crystal & space group & case & theory & remark & B$_{0}$ [GPa] & measured \\
\hline
ordered Ga$_{0.2}$Al$_{0.8}$P & R3m & - & GFN1-xTB (tight binding) & - & 69 & - \\
TaC & F-43m & - & r2SCAN+D3(BJ)-ATM & - & 240 & TaC (Fm-3m): bulk modulus 330 GPa (298 K, isothermal) \\
Co$_{4}$FePt$_{3}$ & I4/mmm & - & PET-OMat-S (machine-learned potential) & - & 152 & - \\
KHfPBr2 & P-6m2 & - & PET-MAD-S 1.6 (machine-learned potential) & - & 42 & - \\
fcc Al & - & initial structure: I4/mmm & EAM (force field) & - & 78 & bulk modulus 70 GPa \\
delafossite AgAlO$_{2}$ & R$\bar{3}$m & - & PBEsol+D3 & - & 172 & - \\
Ru$_{2}$CoNiSi$_{8}$ & R3m & - & SevenNet-l3i5 (machine-learned potential) & - & 161 & - \\
InGa$_{3}$AlP$_{5}$ & R3m & - & PET-OMat-S (machine-learned potential) & - & 73 & - \\
InGaS2 & R3m & - & PBE+D3 & - & 32 & - \\
Cu$_{2}$Ni$_{3}$SbO$_{8}$ & R$\bar{3}$m & - & CHGNet 0.3.0 (machine-learned potential) & - & 105 & - \\
HgZnTe2 & P-4m2 & - & DFT-PBE & - & 38 & - \\
Zn2InAlO5 & P63/mmc & - & SevenNet-l3i5 (machine-learned potential) & - & 155 & - \\
Ba2TiSiO6 & Fm-3m & - & r2SCAN+D3(BJ) & - & 199 & - \\
L12 YAl$_{3}$ & - & - & DFT-PBEsol & - & 81 & - \\
Li$_{3}$SbS$_{4}$ & P$\bar{4}$3m & - & DFT (r2SCAN) & - & 10 & - \\
ordered Sn$_{1.5}$Ge$_{1.5}$N$_{4}$ & Imm2 & - & MACE-MPA-0 (machine-learned potential) & - & 189 & - \\
TiCo & Pm$\bar{3}$m & - & DFT-PBEsol & - & 180 & bulk modulus 154 GPa \\
Zr2S3Se & P3m1 & - & GFN1-xTB (tight binding) & doubtful: it relaxed to a cell whose proportions differ from the given one's by over 8% & 52 & - \\
Au & Fm$\bar{3}$m & - & DFT-PBEsol & - & 173 & bulk modulus 167 GPa (fcc, commercial purity) \\
AlGa5N6 & Cm & - & GFN1-xTB (tight binding) & - & 98 & - \\
LuCoMnO4 & R3m & - & PET-OMat-S (machine-learned potential) & - & 150 & - \\
EuTiO$_{2}$S & P4/mmm & - & MACE-MPA-0 (machine-learned potential) & - & 136 & - \\
KBr & Fm$\bar{3}$m & constrained to the KI lattice & DFT (LDA) & - & 6 & unstrained KBr (Fm-3m): bulk modulus 15 GPa (adiabatic) \\
Ga3PAs2 & I-4m2 & on the lattice of In3PAs2 & DFT-PBE & - & 17 & - \\
Li2TlPb & Fm-3m & on the lattice of Li2CdPb & DFT-PBE & - & 44 & - \\
Ba$_{2}$AlNbO$_{6}$ & P4/mmm & constrained to the Pb$_{2}$AlNbO$_{6}$ lattice & MACE-MPA-0 (machine-learned potential) & - & 180 & - \\
ordered WSe$_{1.75}$Te$_{0.25}$ & Cm & - & PET-OMat-S+D3(BJ) (machine-learned potential) & - & 54 & - \\
Ba$_{2}$ScVN$_{4}$ & P4mm & - & PET-OMAD-S (machine-learned potential) & - & 103 & - \\
ZrPdSn & F$\bar{4}$3m & - & revPBE & - & 114 & - \\
Ca$_{2}$GeO$_{4}$ & Pbam & - & DFT-PBE & - & 126 & - \\
Mg$_{3}$GaN & Pm$\bar{3}$m & - & RPBE & - & 68 & - \\
ordered Ge$_{0.125}$Si$_{0.875}$C & P3m1 & - & PET-OMAD-S (machine-learned potential) & - & 208 & - \\